compound, space group, system, functional, remark, volume [Å^3/atom], expt.
Sc3GaO6, R32, R32 order with 50% unlike pairs, PBE, -, 12, -
wurtzite CdSe, P63mc, -, r2SCAN, -, 29, volume = 28.05 Å³/atom (diffraction)
lithium vanadium disulfide (LiVS2), P-3m1, -, r2SCAN, not the ground state, 16, volume = 15.19 Å³/atom (diffraction)
B2CoFe, I-4m2, -, PBE, -, 8, -
S3Se5W4, P3m1, -, r²SCAN+D3(BJ), -, 20, -
VAu4, I4/m, -2.4% biaxial strain in the (110) plane, SevenNet-l3i5 (machine-learned potential), -, 17, -
Si4Ti3Zr, Pmmm, +1% [100] uniaxial strain, PBEsol, -, 15, -
cubic perovskite cesium cadmium fluoride, -, -, PBEsol, -, 18, -